At the r2SCAN level, MgMoSn4 (I4/mcm, tetragonal) shows a V/N of 22.9 A^3/atom. According to r2SCAN, SrLa2GeN4 (Cmcm, orthorhombic) has a V/N of 17.2 A^3/atom. According to r2SCAN, WPt2Au (P4/mmm, tetragonal) has a V/N of 15.9 A^3/atom. According to r2SCAN, Sc2Nb3Si4 (Pnma, orthorhombic) has a V/N of 16.8 A^3/atom. At the r2SCAN+rVV10 level, Ca6TeS4 (Cmcm, orthorhombic) shows a V/N of 25.3 A^3/atom. According to r2SCAN+rVV10, Sr2AcUS6 (P21/c, monoclinic) has a V/N of 27.7 A^3/atom. According to r2SCAN, La3Co4Ge4 (C2/m, monoclinic) has a V/N of 19.9 A^3/atom. At the r2SCAN level, Li2ReO3 (R-3c) shows a V/N of 8.8 A^3/atom. Experimentally, Li2ReO3 (R3c) has a volume of 8.79 Å³/atom (diffraction). According to r2SCAN, Li2HP3O9 (P1) has a V/N of 10.3 A^3/atom. At the r2SCAN+rVV10 level, Rb2Sr2US6 (C2/m, monoclinic) shows a V/N of 31.4 A^3/atom. According to r2SCAN, CuAs2 (P21/c, monoclinic) has a V/N of 19.4 A^3/atom. According to r2SCAN, RbLi2PbF5 (P4/mmm) has a V/N of 13.9 A^3/atom.